Calculated properties

orthorhombic TaMnAl(111) surface in Cmcm / DFT-r2SCAN / surface energy per unit area: 2.43 J m⁻²
monoclinic Sn3SiO5 in P21 / r2SCAN+rVV10 / mean atomic volume: 16.1 Å^3/atom
orthorhombic CuGe2O5 in Pmma / r2SCAN+rVV10 / mean atomic volume: 9.7 Å^3/atom
tetragonal NaBa2Fe3O7(100) surface in P-421m / r2SCAN+U / surface energy per unit area: 0.60 J m⁻²
B6S in R-3m / r2SCAN+rVV10 / magnetization M: 0.00 μB per atom
trigonal Ag2TiNbS4 in P3 / r2SCAN+rVV10 / formation energy from the elements: -1.03 eV per atom
ReSeS in F-43m / r2SCAN+rVV10 / crystal density: 8.79 g/cm3 / cohesive energy: 5.00 eV per atom
orthorhombic nickel ferrite(130) surface in Imma / DFT-r2SCAN (remark: may be polar) / surface energy per unit area: 1.41 J m⁻²
Ca3MoO5 in Pnma / DFT-r2SCAN / mean atomic volume: 13.6 Å^3/atom
Zn3BN3 in P31c / DFT-r2SCAN / magnetization M: 0.00 μB per atom
Li2AgF6 in P42/mnm / DFT-r2SCAN / modulus of elasticity in shear: 18 GPa / E-modulus: 49 GPa
α-V2O5 in Pmmn / r2SCAN+U+rVV10 / mean atomic volume: 12.3 Å^3/atom; vs measured: volume = 12.91 Å³/atom (diffraction)